Simulation summary

* orthorhombic UMoSi (#62): DFT-r2SCAN largest site-resolved magnetic moment 1.48 μB, magnetisation μ0M 0.39 T, unsigned degree of spin polarisation at EF 15 %, magnetic energy difference ΔE = E_other − EFM (lowest-energy other order) 11 meV per magnetic atom
* monoclinic MnFe3Ga2 (#15): DFT-r2SCAN largest site-resolved magnetic moment 3.12 μB, magnetisation μ0M 1.54 T, unsigned degree of spin polarisation at EF 11 %, magnetic energy difference ΔE = E_other − EFM (lowest-energy other order) 74 meV per magnetic atom
* Ca3Mg2Fe(CO3)6 (P-1): r2SCAN+U largest site-resolved magnetic moment 3.48 μB, magnetisation μ0M 0.00 T, magnetic energy difference ΔE = E_other − EFM (lowest-energy other order) -2 meV per magnetic atom
* monoclinic CoAu2O5 (#5): DFT-r2SCAN largest site-resolved magnetic moment 0.70 μB, magnetisation μ0M 0.06 T, magnetic energy difference ΔE = E_other − EFM (lowest-energy other order) 35.8 meV per magnetic atom
* Li2CuCo2O6 (C2/m): DFT-r2SCAN (remark: the magnetic order is undecided) largest site-resolved magnetic moment 0.96 μB, magnetisation μ0M 0.00 T, unsigned degree of spin polarisation at EF 0.00 %, magnetic energy difference ΔE = E_other − EFM (lowest-energy other order) -2 meV per magnetic atom
* orthorhombic YMnGa (#62): DFT-r2SCAN largest site-resolved magnetic moment 3.93 μB, magnetisation μ0M 0.00 T, unsigned degree of spin polarisation at EF 0.00 %, magnetic energy difference ΔE = E_other − EFM (lowest-energy other order) -71 meV per magnetic atom
* monoclinic TmIrO4 (#14): DFT-r2SCAN (remark: 4f moments left out) largest site-resolved magnetic moment 0.69 μB, magnetisation μ0M 0.00 T, magnetic energy difference ΔE = E_other − EFM (lowest-energy other order) -44 meV per magnetic atom
* hexagonal CeZn5 (#191): r2SCAN+rVV10 (remark: the magnetic order is undecided) largest site-resolved magnetic moment 0.92 μB, magnetisation μ0M 0.12 T, unsigned degree of spin polarisation at EF 38 %
* orthorhombic Mn2GaAl (#47): DFT-r2SCAN largest site-resolved magnetic moment 3.31 μB, magnetisation μ0M 0.00 T, unsigned degree of spin polarisation at EF 0.00 %, magnetic energy difference ΔE = E_other − EFM (lowest-energy other order) -58 meV per magnetic atom
* monoclinic V2O(AsO4) (#12): DFT-r2SCAN largest site-resolved magnetic moment 2.01 μB, magnetisation μ0M 0.26 T, unsigned degree of spin polarisation at EF 19 %, magnetic energy difference ΔE = E_other − EFM (lowest-energy other order) -13 meV per magnetic atom
* monoclinic Nd4SmN4 (#12): DFT-r2SCAN (remark: 4f moments left out) largest site-resolved magnetic moment 0.02 μB, magnetisation μ0M 0.03 T, unsigned degree of spin polarisation at EF 10 %
* orthorhombic Co2Mn3O8 (#31): r2SCAN+U largest site-resolved magnetic moment 2.58 μB, magnetisation μ0M 0.27 T, magnetic energy difference ΔE = E_other − EFM (lowest-energy other order) -43 meV per magnetic atom
* tetragonal TaMnIr2 (#139): DFT-r2SCAN largest site-resolved magnetic moment 3.88 μB, magnetisation μ0M 0.00 T, unsigned degree of spin polarisation at EF 0.00 %, magnetic energy difference ΔE = E_other − EFM (lowest-energy other order) -85 meV per magnetic atom
* monoclinic Ta2VS6 (#8): r2SCAN+rVV10 largest site-resolved magnetic moment 1.41 μB, magnetisation μ0M 0.00 T, magnetic energy difference ΔE = E_other − EFM (lowest-energy other order) -40 meV per magnetic atom
* tetragonal Ca15Cu16MnO32 (#139): r2SCAN+U largest site-resolved magnetic moment 4.46 μB, magnetisation μ0M 0.14 T, magnetic energy difference ΔE = E_other − EFM (lowest-energy other order) 2 meV per magnetic atom
* Lu16Cu15MnO48 (P1): r2SCAN+U (remark: the magnetic order is undecided) largest site-resolved magnetic moment 2.59 μB, magnetisation μ0M 0.05 T, magnetic energy difference ΔE = E_other − EFM (lowest-energy other order) 0.0 meV per magnetic atom
* Ba24FeSn7O40 (C2): DFT-r2SCAN (remark: the magnetic order is undecided) largest site-resolved magnetic moment 2.84 μB, magnetisation μ0M 0.03 T, magnetic energy difference ΔE = E_other − EFM (lowest-energy other order) 0.0 meV per magnetic atom
* Na3Sc2Pb3 (P63/mcm): DFT-r2SCAN (remark: the magnetic order is undecided) largest site-resolved magnetic moment 0.18 μB, magnetisation μ0M 0.02 T, unsigned degree of spin polarisation at EF 51 %, magnetic energy difference ΔE = E_other − EFM (lowest-energy other order) 2 meV per magnetic atom
* Ni2SiO4 (Pnma): r2SCAN+U+rVV10 largest site-resolved magnetic moment 1.72 μB, magnetisation μ0M 0.00 T, magnetic energy difference ΔE = E_other − EFM (lowest-energy other order) -5 meV per magnetic atom [measured: ordered moment = 2.08 μB (for Ni, the larger of two sites' moments, at 2 K, by neutron diffraction, on a powder)]
* Ce2MgSi2 (P4/mbm): DFT-r2SCAN (remark: the magnetic order is undecided) largest site-resolved magnetic moment 0.91 μB, magnetisation μ0M 0.20 T, unsigned degree of spin polarisation at EF 61 %, magnetic energy difference ΔE = E_other − EFM (lowest-energy other order) 1 meV per magnetic atom [measured: ordered moment = 1.4 μB (for Ce, at 2 K, by neutron diffraction, on a single crystal)]
* monoclinic KGdW2O8: DFT-r2SCAN (remark: the magnetic order is undecided) largest site-resolved magnetic moment 6.87 μB, magnetisation μ0M 0.00 T, magnetic energy difference ΔE = E_other − EFM (lowest-energy other order) 0.0 meV per magnetic atom
* orthorhombic Mn2Ir (#63): DFT-r2SCAN largest site-resolved magnetic moment 3.68 μB, magnetisation μ0M 0.00 T, unsigned degree of spin polarisation at EF 0.00 %, magnetic energy difference ΔE = E_other − EFM (lowest-energy other order) -331 meV per magnetic atom
* tetragonal NdCo9Si4 (#140): DFT-r2SCAN (remark: 4f moments left out) largest site-resolved magnetic moment 1.65 μB, magnetisation μ0M 0.69 T, unsigned degree of spin polarisation at EF 47 %, magnetic energy difference ΔE = E_other − EFM (lowest-energy other order) 20 meV per magnetic atom [measured: saturation moment per atom = 0.251 μB (2 K, magnetisation at 6 T)]
* spinel Lu2MnS4: DFT-r2SCAN largest site-resolved magnetic moment 4.28 μB, magnetisation μ0M 0.00 T, magnetic energy difference ΔE = E_other − EFM (lowest-energy other order) -6 meV per magnetic atom